DFT results

DFT-HSE06 gives VSnO4 (P-421m) (periodic 2/2 multilayer) a calculated energy band gap of 2.84 eV.
DFT-r2SCAN gives LaScPd2Ga2 (P-3m1) an average volume per atom of 20.1 Å³ per atom.
SCAN predicts that eta-AuSn4 (Ccce) has an average volume per atom of 25.1 Å³ per atom. Measurements on AuSn4 (Aea2) find a volume of 24.84 Å³/atom (diffraction).
optB86b-vdW gives an ultrathin sheet of InSb2Se (remark: doubtful: it includes the strain energy of another functional's geometry) a formation energy from the elements of -0.05 eV/atom.
PBEsol+DMFT predicts that MnPd4Cu3 (P4/mmm) has a largest persistent d-electron local moment in the paramagnet of 4.103 Bohr magnetons and a largest instantaneous d-electron local moment of 4.181 Bohr magnetons.
DFT-PBEsol gives Ti4CrMoCo2 (P4/mmm) (periodic 1/1 multilayer) an average volume per atom of 13.5 Å³ per atom.
MS1 gives PNCl2 (dichlorophosphazene) (Cmc21) (remark: doubtful) a hole effective mass m_h* harmonically averaged over directions of 5.282 m0.
DFT-r2SCAN predicts that Cd3Hg3S4Se2 (P1) (periodic 1/1 multilayer) (remark: doubtful: two programs disagree under PBEsol) has an extinction coefficient κ (λ = 589 nm) of 0.510.
DFT-HSE06 predicts that TiNbC (P3m1) (periodic 1/1 multilayer) has a formation energy from the elements of -0.68 eV/atom.
DFT-r2SCAN predicts that NiPtAu2Ag4 (Pm) (periodic 1/1 multilayer) has a formation energy from the elements of 0.05 eV/atom.
DFT-PBEsol gives Au2NiRhO4 (R-3m) (1 + 1 superlattice) a density of states within about 0.4 eV of the Fermi energy of 0.378 states/eV per atom and a spin polarisation of the electronic states near the Fermi level of 31.37 %.
DFT-r2SCAN predicts that NiAs-type TiSe (P63/mmc) has an average volume per atom of 17.2 Å³ per atom. In experiments on TiSe (P63/mmc), the volume is 17.06 Å³/atom (diffraction).
DFT-r2SCAN predicts that La2FeRuGe2 (P21/m) (periodic 2/2 multilayer) has a density of states within about 0.4 eV of the Fermi energy of 0.717 states/eV per atom, a Hill shear modulus of 36.07 GPa, a Young's modulus (Voigt–Reuss–Hill average) of 92.06 GPa, a polycrystalline Poisson's ratio ν (Hill average) of 0.276, a longitudinal wave speed c_L in a polycrystal of 3.949 km s⁻¹ and a shear sound speed (polycrystalline) of 2.195 km s⁻¹.
evGW0@PBEsol predicts that MgZnC (R-3m) (periodic 2/2 multilayer) has a calculated energy band gap of 0.80 eV.
WC predicts that FePtNiCu (I-4m2) (remark: doubtful: it includes the strain energy of another functional's geometry) has a formation energy from the elements of -0.13 eV/atom.
WC gives TiNbMoCu (Pmmm) (1 + 1 superlattice) a density of states within about 0.4 eV of the Fermi energy of 0.888 states/eV per atom.